DFT results

We ran r²SCAN on samarium metaphosphate [C222_1, #20] and found that its volume is 13 Å³ per atom.
We ran r2SCAN+U on NdMnO4 [I4_1/amd, #141] and found that its volume is 14 Å³ per atom.
When Pd4C [Pm-3m, #221] is calculated with r²SCAN, the volume is 14 Å³ per atom.
We ran r²SCAN on Rb3(CO3)F [R-3c, #167] and found that its volume is 19 Å³ per atom. When it is measured, the volume is 18.92 Å³/atom (diffraction).
When In3Se4 [R-3m, #166] is calculated with r2SCAN+rVV10, the volume is 29 Å³ per atom.
We ran r2SCAN+D4 on PSe [Pbcn, #60] and found that its volume is 24 Å³ per atom.
When Sr3TiVO7 [I4mm, #107] is calculated with r2SCAN+U, the volume is 13 Å³ per atom.
When ScZr11 [P6/mmm, #191] is calculated with r²SCAN, the volume is 23 Å³ per atom.
We ran r2SCANh on NaLa20Ag3S32 [I-4, #82] and found that its volume is 24 Å³ per atom.
When NaGe2N3 [Cmc2_1, #36] is calculated with r²SCAN, the volume is 12 Å³ per atom.
We ran r²SCAN on YRuGa3 [Pm-3m] and found that its volume is 17 Å³ per atom.
We ran r²SCAN on CaIr2Ge2 [I4/mmm, #139] and found that its volume is 18 Å³ per atom.
When scandium monoxide [Pmmn, #59] is calculated with r²SCAN, the volume is 14 Å³ per atom.
We ran r²SCAN on Ca6AuIn2 [P4_2/mnm, #136] and found that its volume is 31 Å³ per atom.
We ran r²SCAN on Hf2Ni2Si3 [Cmcm, #63] and found that its volume is 14 Å³ per atom.
We ran r2SCAN+rVV10 on rhombohedral bismuth telluride and found that its volume is 35 Å³ per atom. Experiment gives Bi2Te3 (R-3m) a volume of 33.95 Å³/atom (diffraction).